Na2HoWO4(PO4) [Ibca, no. 73] by HSE06 (remark: 4f levels left out) → calculated band gap 6.47 eV
CuAu-ordered CuGaS2 by HSE06 → calculated band gap 1.74 eV; vs expt.: CuGaS2 (chalcopyrite, I-42d): band gap 2.43 eV
Ta8Ru [I4/mmm, no. 139] by r2SCAN+rVV10 → calculated band gap 0.00 eV
KGdPdO3 [C2/m, no. 12] by HSE06 → calculated band gap 2.43 eV
BiInO4 [P2/c] by HSE06 → calculated band gap 1.11 eV
KNa2CuO2 [I4mm, no. 107] by HSE06 → calculated band gap 3.33 eV
Ag2BeSiS4 [Pc, no. 7] by HSE06 → calculated band gap 3.56 eV
Cd2GeS4 [I-42m] by HSE06 → calculated band gap 3.00 eV
Ca3Ga2Sn3O12 [I41/acd] by HSE06 → calculated band gap 3.94 eV
SmPt2Zn3 [P6/mmm, no. 191] by r2SCAN (remark: 4f levels left out) → calculated band gap 0.00 eV
HgCd4S5 [R3m, no. 160], start: r²SCAN by GW (G0W0@r2SCAN) → calculated band gap 1.63 eV
Y2ScN3 [C2/c, no. 15] by HSE06 → calculated band gap 1.00 eV
weberite Ca2Sb2O7 by HSE06 → calculated band gap 3.75 eV; vs expt.: band gap 4.5 eV (orthorhombic, powder, UV-vis diffuse reflectance)
Al8BiAs7 [F-43m, no. 216] by DD-r2SCANH with spin-orbit coupling → calculated band gap 1.21 eV
Be2SnGeP4 [I-4, no. 82] by r2SCAN+rVV10 → calculated band gap 1.13 eV
AgCd2GaSe4 [Cm, no. 8] by HSE06 → calculated band gap 0.67 eV; vs expt.: AgCd2GaSe4 (phase not stated): band gap 1.74 eV (77 K, approximate value)
Pb15TiO17 [Pmm2] by HSE06 → calculated band gap 1.93 eV
CsRbSe [P4/nmm, no. 129] by HSE06 → calculated band gap 2.78 eV
2H-AgInO2 [P63/mmc, no. 194] by HSE06 → calculated band gap 1.68 eV; vs expt.: AgInO2 (α, delafossite, R-3m): band gap 1.92 eV
half-Heusler YNiSb by HSE06 → calculated band gap 0.44 eV
CoCN2 [P63/mmc, no. 194] by r2SCAN → calculated band gap 0.93 eV
KHg(OCN)3 [Pnma, no. 62] by DD-r2SCANH with spin-orbit coupling → calculated band gap 6.78 eV
Ni2PtSn4 [R-3m, no. 166] by r2SCAN+rVV10 → calculated band gap 0.00 eV
Sc32GeSb31 [Im-3m, no. 229] by r2SCAN → calculated band gap 0.00 eV